Calculations on the (001) surface of Co2C (space group Pnnm) (4.2 Å film) with RPBE yield a work function of 4.33 eV.

Calculations on the (11-20) surface of WC-type MoN (space group P-6m2) (4.3 Å film) with r2SCAN yield a work function of 4.07 eV. Experiment gives MoN (phase not stated) a work function of 5.33 eV (capacitor top electrode material).

With LDA, we obtain for a two-dimensional crystal of I1 Mo1 P1 (space group #186) (1-layer) (remark: doubtful) a work function of 4.96 eV.

With vdW-DF-cx, we obtain for Ir1 Ni1 Si2 (100) (space group #31) (6.9 Å thick film) a work function of 5.02 eV.

Calculations on Co1 Hf1 Ni1 Si2 (100) (space group #119) (3.7 Å thick film) with PBEsol yield a work function of 4.45 eV.

With HSE06, we obtain for a slab model of the (001) surface of strontium disilicide (SrSi2) (~8 Å thick) a work function of 3.73 eV.

With rev-vdW-DF2, we obtain for a two-dimensional crystal of tungsten(IV) telluride (WTe2) (space group #31) (1-layer) a work function of 4.63 eV. In experiments on WTe2 (Pmn21), the work function is 4.9 eV ((001) face, laser ARPES).

Calculations on Al1 C1 Hf1 Nb1 (11-20) (space group #164) (4.8 Å thick film) with PBE yield a work function of 3.71 eV.

With rev-vdW-DF2, we obtain for a two-dimensional crystal of PbO-type iron monotelluride (number of layers: 2) a work function of 4.54 eV. Experiment gives FeTe (P4/nmm) a work function of 4.43 eV (film, 10 layers, (001) face, UPS).

Calculations on MnP-type palladium monogermanide (010) (5.3 Å thick film) with r2SCAN yield a work function of 4.52 eV.

With vdW-DF2, we obtain for a slab model of the (100) surface of manganese aluminum germanide (MnAlGe) (around 10 angstroms thick, outermost manganese swapped out for sodium) a work function of 2.12 eV.

With PBEsol, we obtain for the (110) surface of TaNb3 (space group Fm-3m) (9.4 Å film) a work function of 4.69 eV.